{"compound": "3C-GeC", "method": "r²SCAN", "magnetic moment [μ_B/atom]": 0.00}
{"compound": "Sc3C4", "space_group": "P4/mmm, No. 123", "method": "r²SCAN", "magnetic moment [μ_B/atom]": 0.00}
{"compound": "Ca2SiS4", "space_group": "Pnma, No. 62", "method": "r²SCANh", "magnetic moment [μ_B/atom]": 0.00}
{"compound": "BiGeS4", "space_group": "P-1, No. 2", "method": "r²SCAN", "magnetic moment [μ_B/atom]": 0.00}
{"compound": "Nb4W5Bi", "space_group": "P4/m", "method": "r²SCAN", "magnetic moment [μ_B/atom]": 0.00}
{"compound": "Sc2Pd4GaGe", "space_group": "P4/mmm", "method": "r²SCAN", "magnetic moment [μ_B/atom]": 0.00}
{"compound": "Ag3(PF6)Te", "space_group": "R-3, No. 148", "method": "r²SCAN", "magnetic moment [μ_B/atom]": 0.00}
{"compound": "K7Mg3Os2Nb2O12F9", "space_group": "P4/nmm", "method": "r²SCAN+rVV10", "magnetic moment [μ_B/atom]": 0.00}
{"compound": "LaMg3N3", "space_group": "Pc, No. 7", "method": "r²SCAN+rVV10", "magnetic moment [μ_B/atom]": 0.00}
{"compound": "Cu2O(SeO3)", "space_group": "Cc, No. 9", "method": "r²SCAN+U", "magnetic moment [μ_B/atom]": 0.00, "experiment": "Cu2O(SeO3) (P213): net moment 0.143 μB/atom (at 2 K, by SQUID magnetometry, on a single crystal)"}
{"compound": "Bi3SbTe6", "space_group": "C2/m", "method": "HSE06+D3", "magnetic moment [μ_B/atom]": 0.00}
{"compound": "Cu2ZnNiO5", "space_group": "Pna2_1, No. 33", "method": "r²SCAN+U", "magnetic moment [μ_B/atom]": 0.00}
{"compound": "FeSc2Te4", "space_group": "P2/m, No. 10", "method": "r²SCAN+rVV10", "magnetic moment [μ_B/atom]": 0.00}
{"compound": "PdRuMoO6", "space_group": "P1", "method": "r²SCAN", "magnetic moment [μ_B/atom]": 0.00}
{"compound": "Sr8Ni4O15", "space_group": "C2/m, No. 12", "method": "r²SCAN", "remark": "the magnetic order is undecided", "magnetic moment [μ_B/atom]": 0.09}
{"compound": "CoPd2F6", "space_group": "P4_2/mnm, No. 136", "method": "r²SCAN+U", "magnetic moment [μ_B/atom]": 0.00}
{"compound": "CaMnSeO4", "space_group": "P4/mmm", "method": "r²SCAN+U", "magnetic moment [μ_B/atom]": 0.00}
{"compound": "TaGaC", "space_group": "P3m1, No. 156", "method": "r²SCAN", "magnetic moment [μ_B/atom]": 0.00}
{"compound": "YAlCO", "space_group": "P6_3mc, No. 186", "method": "r²SCAN", "magnetic moment [μ_B/atom]": 0.00}
{"compound": "NaCdAs", "space_group": "P6_3mc, No. 186", "method": "r²SCAN", "magnetic moment [μ_B/atom]": 0.00}
{"compound": "Pt3GeSe5", "space_group": "Pm, No. 6", "method": "r²SCAN+rVV10", "magnetic moment [μ_B/atom]": 0.00}
{"compound": "YCuNiS4", "space_group": "Cm, No. 8", "method": "r²SCAN+rVV10", "magnetic moment [μ_B/atom]": 0.00}
{"compound": "MgMnNi4", "space_group": "F-43m", "method": "r²SCAN", "magnetic moment [μ_B/atom]": 1.01}
{"compound": "Mg3B6C8", "space_group": "C2/c, No. 15", "method": "r²SCAN", "magnetic moment [μ_B/atom]": 0.00}